DFT results

Formula  Symmetry  System  Method  Remark  Result  experiment
SiO₂ (amorphous, dried, strained exposed Si, 1.4 free OH/nm²)  -  reaction SiH3Me → SiH2Me* + H* (opening one of the surface's Si-O bonds; SiH3Me = methylsilane), in-plane cell area 1.45 nm²  rev-vdW-DF2//r²SCAN+rVV10  r2SCAN+rVV10 missed its lab check on barriers; one patch of a glass that a learned potential made; the slab has a lower form  activation energy from the adsorbed state 0.29 eV; ΔE‡ relative to the separated reactants -0.09 eV  -
reaction Ir(hfac)* → Ir(CF3C(O)CC(CF3)O)* + H* on Ir(111)  -  hfac: hexafluoroacetylacetonate  rev-vdW-DF2  this method missed its lab check  forward barrier E_a,fwd, referenced to the adsorbed reactant 1.24 eV  -
clean (001) face of TiSi₂ in the C54 structure  -  surface Si atom (bonded to 4 Ti and Si, and to Hf of the adsorbate; level with the adsorbate-free surface's top heavy atom; one of 2 alike) beside intact adsorbed Hf(NMe2)4, coverage 0.64 × 10¹⁴ cm⁻²  r²SCAN+rVV10  the thin slab distorts; the surface is metastable, as it has a lower form  minimum Si–Ti bond length 2.55 angstrom; largest bonded Si–Ti distance 2.84 angstrom; bond length d(Si-Si) 2.57 angstrom; surface–adsorbate Si–Hf bond length 2.85 angstrom  -
clean Co(0001)  -  tricarbonyl(trimethylenemethane)ruthenium adsorbed, in-plane cell area 0.84 nm²  optB88-vdW//r²SCAN+rVV10  not checked against measurements; the adsorbed molecule has a nearly broken bond  adsorption energy of the intact molecule, negative when bound -2.54 eV  -
silicon  Fd-3m  Mo on an interstitial site at the Frank sessile partial dislocation of interstitial type, Burgers vector 1/3⟨111⟩, line along ⟨110⟩, fault plane (111), core structure: 5/7 ring, with every atom fourfold, one defect per 15.4 Å of line  r2SCAN  this method missed its lab check  defect–dislocation binding energy at E_F = E_V + 0.16 eV, positive for attraction 0.76 eV; defect–dislocation binding energy at E_F = E_V + 0.42 eV, positive for attraction 0.76 eV  -
non-crystalline HfO₂ with 6.7 surface OH groups per square nanometer  -  HfCl4 adsorbed on a full inhibitor layer of ethanethiol (bound by EtSH + OH* → C2H5S* + H2O; 3.3 per nm²), A = 1.19 nm², P = 10 Pa  transition-state theory on HSE06-D3(BJ)//r²SCAN+rVV10  not checked against measurements; one patch of a glass that a learned potential made; with estimated vibrations  log10(θ) at adsorption-desorption equilibrium for the intact molecule, 250 °C, reactions ignored 0.0  -
ZrCl₃(OAc)(g) dissociating to ZrCl₃(g) and OAc(g)  -  -  r²SCAN-D4//ωB97X-D3(BJ)  not checked against measurements  dissociation energy at 0 K 5.01 eV  -
4H-SiC with SiO₂ films on its polar faces  -  added C atom (bonded to 1 H at 1.10 Å, 1 O at 1.24 Å and 1 Si at 1.87 Å; 1.4 Å into the amorphous SiO2 from the interface at the Si face (0001) of 4H-SiC) at interstitial C (charge +2; 1.4 Å into the amorphous SiO2 from the interface at the Si face (0001) of 4H-SiC) in a stack  HSE06  one small model of the interface; a bond of the stack has broken  net charge on C from ground-state IAO population analysis 0.02 e  -
gaseous GeFBr3  -  name: tribromofluorogermane  ωB97M-V//ωB97X-D3(BJ)  -  vertical ionization potential 11.18 eV  -
non-crystalline Al₂O₃ with 7.2 surface OH groups per square nanometer  -  reaction Mo(CO)6 → Mo(CO)5* + CO at a full inhibitor layer of trichloro(propyl)silane (bound by Si(nPr)Cl3 + H* → SiC3H7Cl2* + HCl; 2.7 per nm²), in-plane cell area 1.11 nm²  r²SCAN+rVV10  not checked against measurements; one patch of a glass that a learned potential made; the slab has a lower form  energy of the adsorbed products relative to the separated reactants 2.43 eV; reaction energy from the separated reactants to the separated products 2.59 eV  -
the reaction CH2C(CH)C(CH2)O* + O* → CH2C(C)C(CH2)O* + OH* on Ru(10-11)  -  -  optB88-vdW//rev-vdW-DF2  the same calculation in rev-vdW-DF2 missed its lab check  activation energy E_a (reference: reactants adsorbed separately) 1.42 eV  -
As substituting for Si at the (211) twin boundary in C11b WSi2  -  one solute atom per 0.85 nm²  r2SCAN  not checked against measurements  Rice-Wang change in work of separation per solute atom, solute at its most stable site on either fracture surface (negative if embrittling) -1.44 eV; W_sep(segregated) − W_sep(clean), solute at the lowest-energy site on either fracture surface -0.27 J m-2; energy to transfer the solute from a substitutional site in bulk WSi₂ to its most stable site on either fracture surface -2.09 eV  -
amorphous In-Zn oxide (In:Zn = 2:1)  -  O atom (bonded to 2 In and 1 Zn; 3.78 Å from the defect) at an O vacancy (charge 0; the missing O was bonded to 3 In; nearest metals In at 1.6 Å, In at 2.0 Å, In at 2.3 Å, In at 3.6 Å and In at 3.6 Å)  r2SCAN  such values missed their lab check; a learned potential made the glass; it may ionize in a larger cell  oxygen-17 quadrupolar coupling C_Q 5.05 MHz; asymmetry parameter η of the electric field gradient tensor 0.48  -
Co6 cluster on Pt(111)  -  no reaction with the surface  r²SCAN+rVV10  this method missed its lab check; includes a change of the slab's own moment  energy of the heaped or upright form less the flat-lying form 0.76 eV  -
the gas-phase dissociation AsH2(NHMe)⁺ → AsH2 + NHMe⁺ (rearranged)  -  -  ωB97M-V//ωB97X-D3(BJ)  not checked against measurements  dissociation energy D_0 0.21 eV  -
aqueous cleavage of the Si-H bond of Si(OSiH3)3-H (a cluster model of silicon's native oxide) by water  -  3 additional explicit water molecules, pure water, associative mechanism  LC-ωPBE-D3(BJ)/SMD//B3LYP-D4  this method missed its lab check  ΔG‡ at 25 °C (maximum rise in G from the reactants or any prior minimum) 112.8 kJ/mol; log10(k_Eyring/s⁻¹) per bond at 25 °C in pure water -7.0  -
CaAg2Ge2  I4/mmm  -  r2SCAN  -  unit-cell parameter a 4.317 angstrom; lattice parameter c 10.925 angstrom  a = 4.33, c = 10.93 Å (diffraction)
Ga₂O₃ in the amorphous phase  -  O atom (bonded to 3 Ga at 1.83 to 1.91 Å) (the higher in coupling of 2 such), defect-free quenched configuration #2  LAK on r²SCAN geometries  such values missed their lab check; a learned potential made the glass  oxygen-17 quadrupolar coupling C_Q 5.85 MHz  -
pristine RuAl(110)  -  C atom (in C4F3; bonded to 2 F and C) of reacted hexafluorobutadiene (split into 3 × F (on Al and Ru) and C4F3 (on Al and Ru)), coverage 1.00 × 10¹⁴ cm⁻²  RPBE ΔSCF on r²SCAN+rVV10 geometries  not checked against measurements; other products may be lower  ΔBE(C 1s) vs. C bonded to 2 F and C in C₄F₆(g) after adding Φ of the adsorbate-free surface -3.24 eV  -
H-decorated Si dangling-bond defect (two Si-Si back bonds, one Si-O back bond) close to the Si(001)-SiO₂ interface  -  d_int = 1.3 Å (in Si, from interface #1)  HSE06  one site in one model; shallow levels aren't counted; a lower structure may be missing  q for all E_F within the Si band gap 0.00 e  -
gaseous SnI3⁻  -  singlet, anion of: tin triiodide  ωB97X-D3(BJ)  -  ZPVE 0.043 eV  -
Cl on S's site beside Cl on S's site across the layer in free-standing monolayer 2H-MoS2  -  -  r²SCAN+rVV10  a lower bound, as the guest's own compounds aren't counted; not checked against measurements  formation energy of the neutral defect under Mo-rich conditions, with μ_Cl referenced to Cl₂ gas -1.00 eV; formation energy of the neutral defect under S-rich conditions, with μ_Cl referenced to Cl₂ gas 1.77 eV  -
Ge (Fd-3m) with Sb on 3.12% of the Ge sites (1.4×10²¹ cm⁻³)  -  periodic array of neutral dopants, at the undoped r2SCAN lattice, no spin-orbit coupling, conduction band edge taken at L  HSE06 on r²SCAN geometries  not checked against measurements; the band edge that is followed isn't the host's outermost in this method  calculated undoped band-gap energy E_g0 0.733 eV  -
reactant complex of the gas-phase reaction Mo(MeCp)(CO)(NO) + SiH3OH → MoH(OSiH3)(MeCp)(CO)(NO)  -  singlet; second reactant: a molecular model of a lone silanol, in its smallest model; surface modeled: silica  PBE0-D3(BJ)//ωB97X-D3(BJ)  not checked against measurements  enthalpy relative to the separated reactants at 298 K -165.3 kJ/mol  -
Cr-doped zinc-blende AlN (33.3% of cations replaced)  -  cell and ions relaxed to zero stress, single Al₃₂Cr₁₆N₄₈ SQS cell  HSE06 on r²SCAN+rVV10 geometries  this method missed its lab check; an electronic state is unsure; a structure has almost no gap, so the k-mesh may be too coarse  calculated band gap E_g (counting any defect levels) 0.57 eV  -
PZT 50/50  R3m  Si_Pb, Wyckoff 3a site, 9-fold coordinated by O, mean neighbour distance 2.77 Å  r2SCAN  -  silicon Bader net charge at a total defect charge of +2 3.29 e; silicon Bader net charge at a total defect charge of 0 1.76 e  -
aqueous-phase scission of the yttrium–oxygen bond in YCl₂(H₂O)-OY(OH)₂(H₂O) (a molecular model for Y₂O₃) by H₂O₂ (whose oxygen–oxygen bond stays intact)  -  extra explicit waters: 3, etchant: 1 M, path: new group binds to the metal first  r²SCAN-D4/SMD//B3LYP-D4  this method missed its lab check; includes the metal's uptake of water; the metal may hold too few waters; forms with a further bridge, which can be much lower, were left out  ΔG of the reactant complex vs. separated reactants (25 °C) -89.6 kJ/mol; Gibbs free energy of the first transition state (Y-O bond formation) relative to the separated reactants at 25 °C -59.2 kJ/mol; relative Gibbs energy of intermediate 1 (bond intact, new group other than H2O on the metal center, 25 °C, separated reactants = 0) -89.4 kJ/mol; free energy of intermediate 2, with the bond unbroken and a new non-aqua ligand on the metal centre, relative to the isolated reactants at 25 °C -101.7 kJ/mol; Gibbs energy ΔG of transition state 3 (involving 2 hydrogen transfers) at 25 °C referenced to the reactants at infinite separation -77.8 kJ/mol; third-intermediate free energy relative to infinitely separated reactants (non-water ligand added to the metal, bond still intact, T = 25 °C) -73.4 kJ/mol  -
PF₃ adsorbed on the Mo(110) surface precovered with 4.6 × 10^14 N atoms/cm²  -  slab cell with a surface area of 1.75 nm²  RPBE//rev-vdW-DF2  the same calculation in rev-vdW-DF2 missed its lab check on clean surfaces; the search may have missed a lower arrangement of the layer; the clean surface's cell may differ in width  ΔΔE_ads vs. clean surface (positive = weaker binding) -0.12 eV  -
Si₂H₆ on unpassivated, bare Ni(111)  -  coverage 1.20 per nm², reacted: split into Si2H5 (on Ni) and H (on Ni), 1 Si-H bond opened  RPBE  the same calculation in r2SCAN+rVV10 missed its lab check; other products may be lower  reactive chemisorption energy, gas-phase reference (negative = exothermic) -2.46 eV  -
pristine TiN(100)  -  MoCl5 adsorbed on a full inhibitor layer of butanethiol (bound by BuSH → C4H9S* + ½ H2; 5.6 per nm²), A = 1.78 nm², P = 10 Pa  transition-state theory on r²SCAN+rVV10  not checked against measurements; the adsorbed precursor is ionized, so this holds only at about one per cell; the reference layer relaxed to a lower form; with estimated vibrations  log10(θ) at adsorption-desorption equilibrium for the intact molecule, 400 °C, reactions ignored -6.2  -
oxygen interstitial (O_i) in a-In-Ga-Zn-O with In:Ga:Zn = 1:2:1  -  site whose q = 0 relaxed structure is a peroxide, cation distances 2.03 Å (Zn) and 2.17 Å (In) for one O, 2.18, 2.25 and 2.52 Å (all In) for the other  HSE06  a learned potential made the glass; not checked against measurements, and a related check on crystals missed; one site in one model  (0/2−) level relative to the valence band maximum 1.30 eV  -
InGaZnO₄ in the amorphous phase  -  Ga atom (bonded to 4 O at 1.83 to 1.87 Å), defect-free quenched configuration #8  r2SCAN  such values missed their lab check; a learned potential made the glass  C_Q (e²qQ/h) of ⁷¹Ga 11.9 MHz; asymmetry parameter η of the electric field gradient tensor 0.79  -